DFT results

crystal & symmetry & case & theory & remark & average volume per atom [A^3/atom] & lab value \\
\hline
OsTlOCl$_4$ & #12 & +2% biaxial strain in the (100) plane & r²SCAN+rVV10 & - & 22.0 & - \\
Ta4CoSi & I422 & - & vdW-DF3-opt2 & - & 15.6 & - \\
NiCN$_2$ & #187 & at 8 GPa & r2SCAN meta-GGA & - & 9.3 & NiCN2 (P63/mmc) at ambient pressure: volume 9.98 Å³/atom (293 K, diffraction) \\
LaLi$_5$F$_8$ & #119 & - & rMS-RPBEl & - & 11.6 & - \\
NbV$_2$Al$_3$ & #12 & - & HISS & - & 14.8 & - \\
Ga$_2$S$_2$Se & #9 & -2% biaxial strain in the (001) plane & rSCAN & - & 22.5 & - \\
Ag$_2$GeTe$_2$O & #36 & - & HSE06 hybrid DFT & - & 26.9 & - \\
Cd2SnSiAs4 & I-4 & - & GGA-PBEsol & - & 25.7 & - \\
CdMg$_5$S$_5$Se & #156 & - & PET-OMAD-S (machine-learned potential) & - & 23.5 & - \\
BiInSb$_2$S$_6$ & #44 & - & GGA-PBEsol & - & 22.5 & - \\
hexagonal InFeO$_3$ & - & at 6 GPa & GGA-PBEsol & not the ground state; doubtful & 10.8 & InFeO3 (P63/mmc) at ambient pressure: volume 11.67 Å³/atom (296 K, diffraction) \\
Ir$_3$Ge & #140 & - & vdW-DF3-opt2 & - & 14.4 & - \\
Ti$_8$LiPtCu$_2$ & #12 & - & GGA-PBEsol & doubtful: it relaxed to a cell whose proportions differ from the given one's by over 8% & 15.2 & - \\
Ta$_4$AlGe & #97 & - & DFT-LDA & - & 16.3 & - \\
MgSn$_2$O$_3$ & #25 & - & r2SCAN meta-GGA & - & 18.9 & - \\
Mg$_2$Ni$_3$As & #166 & - & r2SCAN meta-GGA & - & 13.4 & - \\